Calculated properties

Formula & Symmetry & System & Theory & Remark & Result & experimental value \\
\hline
high quartz (silica) & - & - & DFT (LDA) & - & energy per atom referenced to the C2/c structure 12.86 meV atom⁻¹ & - \\
TiPtSi2 & Pm, #6 & under uniaxial strain of +3% in the [100] direction, other dimensions fixed & DFT-PBEsol & - & DOS within ~0.4 eV of E_F 0.630 states/eV per atom; strain energy 10.59 meV atom⁻¹; σ_uniaxial (tensile > 0) 7.091 GPa & - \\
YAg3 & Fm-3m, #225 & - & DFT-PBE & - & V/N 21 Å³/atom & - \\
Mg2Zn5O7 & R3m, #160 & at a pressure of 4 GPa & rigid-ion Morse (force field) & - & V/N 11 Å³/atom & - \\
ZnNiTe2 & P-3m1, #164 & - & SevenNet-0 (machine-learned potential) & - & V/N 21 Å³/atom & - \\
TaW5 & Cmmm, #65 & at a pressure of 3 GPa & DFT-PBEsol & - & V/N 16 Å³/atom & - \\
boron nitride & - & 2D form, ε_xx = +2.4%, other strain components zero, x ∥ shortest lattice vector & Tersoff (force field) & - & strain energy 13.04 meV atom⁻¹; uniaxial stress as force per unit width (positive for tension) 6.339 N/m & - \\
WGe2SiO8 & Immm & - & DFT-PBE & - & calculated density 6.750 g cm⁻³; mean distance to the closest neighbouring atom 1.878 Å; lattice parameter a 5.966 Å; unit-cell parameter b 6.286 Å; lattice constant c 6.365 Å; mean bond length between the W site and its 6 nearest neighbours 1.986 Å & - \\
SrMn2As2 & P-3m1, #164 & biaxially strained by -0.8% in the (0001) plane & DFT-PBE & - & largest single-site spin moment (m_max) 3.550 Bohr magnetons; strain energy 1.334 meV atom⁻¹; average in-plane normal stress (+ tensile, − compressive) -0.861 GPa & unstrained SrMn2As2 (trigonal CaAl2Si2-type, P-3m1): ordered moment 3.6 μB (for Mn, neutron diffraction) \\
ZnGeN2 & P3m1 & - & PET-OMat-S+D3(BJ) (machine-learned potential) & without LO-TO splitting & highest Γ-point phonon frequency 755 cm⁻¹ & ZnGeN2 (Pna21): highest zone-centre phonon 785.9 cm⁻¹ (single crystal, polarized micro-Raman) \\
Ni4N & Pm-3m & - & PET-OMat-S (machine-learned potential) & - & V/N 10 Å³/atom & - \\
In6Al2N7As & Cm, #8 & - & PET-OMat-S (machine-learned potential) & - & V/N 16 Å³/atom & - \\
Ga12P6BiSb4As & Cm, #8 & same cell size and shape as In12P6BiSb4As & DFT (LDA) & - & DOS within ~0.4 eV of E_F 0.133 states/eV per atom & - \\
FeCoPt & I4mm, #107 & - & PET-OMat-S (machine-learned potential) & without LO-TO splitting & highest Γ-point phonon frequency 244 cm⁻¹ & - \\
GeInSbTe4 & - & 2D form & DFT-PBE & - & formation energy from the elements -0.2 eV/atom & - \\
MgZn2O3 & Cm & Cm order with 39% unlike pairs & DFT-PBE & doubtful: it includes the strain energy of another functional's geometry & energy relative to the Cm ordering with 44% unlike pairs -0.413 meV atom⁻¹ & - \\